Compound	Space group	System	Theory	Theoretical band gap [eV]	experimental value
monoclinic TiSiC$_2$	Cm	-	B3LYP+D3(BJ)	2.15	-
tetragonal Na$_2$Li$_3$F$_5$	I4/mmm	-	HSE06	9.22	-
PtNi3Al4	Pm	-	PBE	0.00	-
rhombohedral MoSTe	R3m	under uniaxial strain of +2% in the [1$\bar{1}$00] direction	rVV10	0.42	-
tetragonal GeO$_2$	I4$_1$/amd	-	GW (G0W0@PBEsol)	4.59	GeO2 (rutile, P42/mnm): band gap = 4.68 eV
tetragonal HfZrTiSiO$_8$	I$\bar{4}$m2	-1% equibiaxial strain in (110)	GW (G0W0@PBE)	5.94	-
D022 TaAl$_3$	-	[110] axis strained by +2%, remaining dimensions unchanged	rev-vdW-DF2	0.00	unstrained TaAl3 (I4/mmm): band gap = 0 eV (metallic, no gap)
W2MoS3Se3	-	sheet, +2.4% uniaxial strain in its plane, at right angles to a shortest lattice vector, other dimensions held	GFN1-xTB (tight binding)	1.66	-
rhombohedral Ni$_4$FeRu$_3$	R$\bar{3}$m	under 5 GPa pressure	RPBE	0.00	-
alpha-quartz SiO$_2$	P3$_2$21	+0.5% equibiaxial strain in (0001)	PBE	5.84	unstrained SiO2 (quartz, P3121): band gap = 9.0 eV (approximate)
Ca2TiMoO6	P4/mmm	on the lattice of Ca2TiMnO6	WC	0.00	-
LuScTa2O8	C2	-3% biaxial strain in the (001) plane	PBE0	6.14	-
triclinic Sn$_3$SeO$_6$	P$\bar{1}$	-	HSE06@PBE	2.62	-
orthorhombic TiF$_2$Cl$_2$	Cmmm	+0.5% equibiaxial strain in (010)	r2SCAN	1.53	-
Al2TaNbO8	Cm	-1.5% biaxial strain in the (001) plane	WC	3.58	-
rhombohedral CuGaS$_2$	R$\bar{3}$m	-1.5% equibiaxial strain in (0001)	PBEsol	0.00	unstrained CuGaS2 (I-42d): band gap = 2.5 eV (10 K, free-exciton photoluminescence)